Simulation summary

Crystal & Symmetry & Case & Functional & Average volume per atom [Å^3/atom] & observed \\
\hline
Ca12Pt2Cd3 & I4/mmm & - & DFT (r2SCAN) & 31.7 & - \\
ScCrC2 & Pmmn & - & DFT (r2SCAN) & 10.3 & - \\
FeRuSb & F-43m & - & DFT (PBE) & 18.3 & - \\
LiBH$_{4}$ & I-42m, no. 121 & - & DFT (r2SCAN) & 7.6 & - \\
AcGaN & C2/m, no. 12 & - & r2SCAN+rVV10 & 20.8 & - \\
RuBe$_{2}$ & Amm2, no. 38 & no spin & DFT (r2SCAN) & 9.9 & - \\
Cr$_{3}$S$_{4}$ & I4$_{1}$/amd, no. 141 & - & DFT (r2SCAN) & 17.9 & Cr3S4 (C2/m): volume = 15.71 Å³/atom (diffraction) \\
NaMnVO$_{4}$ & Cmcm, no. 63 & - & r2SCAN+U & 13.2 & NaMnVO4 (Pnma): volume = 12.49 Å³/atom (293 K, diffraction) \\
Al3Cr2V3O12 & R3 & - & r2SCAN+U & 9.4 & - \\
YCuMgS$_{3}$ & Cmcm, no. 63 & - & hybrid DFT (HSE06) & 18.1 & - \\
Pr$_{2}$NiMnO$_{6}$ double perovskite & - & - & r2SCAN+U & 11.6 & - \\
Li$_{4}$BeCrN$_{4}$ & I-4, no. 82 & no spin & DFT (r2SCAN) & 8.8 & - \\
CsLi$_{3}$Hg$_{2}$S$_{4}$ & Cmme, no. 67 & - & r2SCAN+rVV10 & 24.3 & - \\
Ac2MgSb4 & P-4m2 & - & DFT (r2SCAN) & 33.2 & - \\
O3-LiVO$_{2}$ & - & - & DFT (PBE) & 8.8 & - \\
hexagonal ErPdAl & - & - & DFT (PBE) & 19.7 & - \\